Ti$_2$WAl (P4/mmm, No. 123)
functional: DFT-HSE06
volume: 16.0 Å³ per atom

Sr$_2$AuAs (R3m, No. 160)
functional: DFT-PBEsol
remark: doubtful: the gap is so narrow that the bands may be inverted
m$_h$* (harmonic average over directions): 1.294 m0

CaSn$_2$Se$_3$ (Immm, No. 71)
functional: DFT-PBEsol
S-wave velocity of the polycrystalline material: 2.338 km s⁻¹
elastic Debye temperature θ$_D$: 260.4 K

MgGeO$_3$ (P2$_1$/m, No. 11), +3.6% biaxial strain in the (001) plane
functional: DFT (LDA)
average in-plane stress (tensile positive): 9.059 GPa

BiAsO$_4$ (Pbcn, No. 60)
functional: r2SCAN+D3(BJ)
remark: without LO-TO splitting
highest phonon wavenumber at q = 0 (without LO–TO splitting): 824 cm^-1

LiNbOsSi (F$\bar{4}$3m, No. 216)
functional: MS2
formation energy: -0.39 eV/atom

orthorhombic Cu$_3$AsS$_4$, +0.5% biaxial strain in the (100) plane
functional: rev-vdW-DF2
calculated band gap E$_g$: 0.00 eV
lab value: unstrained Cu3AsS4 (Pmn21): band gap 1.24 eV

Zr4CO3 (Pm-3m)
functional: DFT-r2SCAN
volume: 12.2 Å³ per atom

hexagonal close-packed Al, -0.8% uniaxial strain along [0001]
functional: EAM (force field)
E$_{strain}$: 0.151 meV/atom
σ (uniaxial, tension positive): -0.349 GPa

3R-NbSe$_2$ (R3m, No. 160), +1% biaxial strain in the (0001) plane, other dimensions held
functional: r2SCAN+D3(BJ)
frequency of the lowest Γ-point optical mode (negative values denote imaginary frequencies): 131.8 cm^-1

SrMgHfPt2 (I-4m2)
functional: HSE12s
frequency of the lowest Γ-point optical mode (negative values denote imaginary frequencies): 93.32 cm^-1

Ag2InBiCl6 (R3)
functional: DFT-PBEsol
volume: 27.1 Å³ per atom

Cs$_2$ZnF$_5$ (P4/mmm, No. 123), -2% biaxial strain in the (001) plane
functional: DFT-HSE06
E$_{strain}$: 1.571 meV/atom
average in-plane stress (tensile positive): -0.661 GPa

In$_2$Ga$_2$NSb$_3$ (Cm, No. 8), at 3 GPa
functional: DFT-PBEsol
remark: without LO-TO splitting
highest phonon wavenumber at q = 0 (without LO–TO splitting): 570 cm^-1

CaCdAg$_4$ (F$\bar{4}$3m, No. 216)
functional: WC
near-Fermi-level density of states (DOS, window half-width ≈ 0.2 eV): 0.504 states/eV per atom

tetragonal Ni₂FeMgC (P4/mmm, #123), -1.5% [100] uniaxial strain
functional: DFT-PBEsol
frequency of the lowest Γ-point optical mode (negative values denote imaginary frequencies): 106.8 cm^-1

Ag$_2$CuAsSe$_4$ (I$\bar{4}$, No. 82)
functional: PET-MAD-S 1.6 (machine-learned potential)
VRH shear modulus G: 13.80 GPa
polycrystalline Young's modulus (Hill): 38.14 GPa
C$_{11}$: 68.42 GPa
C$_{12}$: 52.06 GPa
C$_{13}$: 47.57 GPa
C$_{33}$: 58.31 GPa

BaGa$_2$O$_4$ (P6$_3$22, No. 182)
functional: DFT-HSE06
calculated minimum direct energy gap: 4.798 eV

Mn$_2$B (I4/mcm, No. 140), -1% biaxial strain in the (100) plane
functional: DFT-r2SCAN
volume: 8.5 Å³ per atom
lab value: unstrained Mn2B (I4/mcm): volume 9.29 Å³/atom (diffraction)

hcp Mg (P6$_3$/mmc, No. 194), -1.2% uniaxial strain along [11-20]
functional: AM05
volume: 22.4 Å³ per atom
lab value: unstrained Mg (P63/mmc): volume 23.24 Å³/atom (diffraction)

Sr$_2$Cr$_3$As$_2$O$_2$ (I$\bar{4}$m2, No. 119), at 12 GPa
functional: DFT-r2SCAN
volume: 15.0 Å³ per atom

TaRuBi (F$\bar{4}$3m, No. 216), on the lattice of TaRuSb
functional: TASK
calculated band gap E$_g$: 1.18 eV

CuAg$_3$Si$_2$Se$_6$ (P1, No. 1), at 1.5 GPa
functional: DFT-HSE06
calculated band gap E$_g$: 1.64 eV

Mg2ZnO3 (C2/c)
functional: r2SCAN+D4
remark: doubtful: it includes the strain energy of another functional's geometry
formation energy: -2.60 eV/atom

Mg$_2$Hg$_2$Zn$_3$Te$_7$ (R3m, No. 160)
functional: DFT-HSE06
remark: doubtful: two programs disagree under PBEsol
unit-cell parameter c: 77.09 Å

La2Pt2Hg (Immm), on the lattice of La2Pt2Zn
functional: DFT-r2SCAN
remark: without LO-TO splitting
highest phonon wavenumber at q = 0 (without LO–TO splitting): 163 cm^-1

LaPt$_2$Ge$_2$ (I4/mmm, No. 139)
functional: DFT-r2SCAN
volume: 19.7 Å³ per atom

ordered Ga$_{0.875}$Al$_{0.125}$S (P3m1, No. 156), +1% uniaxial strain along [11-20]
functional: DD-RSH-CAM
calculated band gap E$_g$: 2.45 eV

MgScCuP$_2$ (P3m1, No. 156)
functional: DFT-HSE06
remark: doubtful
calculated band gap E$_g$: 0.24 eV

Ag$_4$In$_3$SnSb$_4$ (Pm, No. 6)
functional: optB88-vdW
remark: doubtful: it includes the strain energy of another functional's geometry
formation energy: 0.08 eV/atom

MgZn$_3$S$_2$Se$_2$ (P3m1, No. 156), on the lattice of CdZn3S2Se2
functional: DFT-PBEsol
remark: without LO-TO splitting
highest phonon wavenumber at q = 0 (without LO–TO splitting): 341 cm^-1

Be$_2$Cd$_2$STe$_3$ (Pmm2, No. 25)
functional: PBEsol+D3(BJ)
average electron effective mass: 0.14 m0